With r²SCAN, we obtain for MnRuSb in P4/nmm an energy gain of the FM state over the most stable alternative spin configuration of 39 meV per magnetic atom. With r²SCAN, we obtain for Mn2Sb2O7 in Fd-3m a magnetic moment per atom of 0.0 Bohr magnetons per atom. With PBE, we obtain for vanadium(III) oxide hydroxide (VO(OH)) in Cmc21 a formation energy per atom of -1.8 eV atom⁻¹. Calculations on MnCrTeSeI in Pnma with r2SCAN+rVV10 yield a theoretical density of 5.72 g cm⁻³ and a cohesive energy of the solid of 3.45 eV atom⁻¹. Calculations on LiSc2NbO6 in R3 with r2SCANh yield a calculated direct band gap of 5.46 eV and a theoretical density of 4.20 g cm⁻³. With the Hubbard-I limit (on PBEsol, with multiplets scaled to measurement), we obtain for KYbLuF6 in P-6 a valence of the f ion in the Hubbard-I limit of 2. With r²SCAN, we obtain for CaRu2As2 in I4/mmm a theoretical density of 7.19 g cm⁻³, a ΔE vs. competing phases of -85 meV atom⁻¹, a cohesive energy of the solid of 4.82 eV atom⁻¹ and an electronic density of states at the Fermi level N(EF) of 0.27 per eV per atom. Calculations on ScCoInAl4 in P4/mmm with r²SCAN yield a shear modulus of 70 GPa and a tensile modulus of 171 GPa. With r²SCAN, we obtain for RbBi3O4I2 in Amm2 a formation energy per atom of -1.3 eV atom⁻¹. Calculations on perovskite sodium trifluoromanganate with PBE yield a magnetic moment per atom of 0.0 Bohr magnetons per atom. Calculations on CsTl4F5 in P-1 with r²SCAN yield a formation energy per atom of -2.0 eV atom⁻¹. With r2SCAN+U+rVV10, we obtain for MnCr2O2F4 in P42/mnm a magnetic moment per atom of 0.0 Bohr magnetons per atom.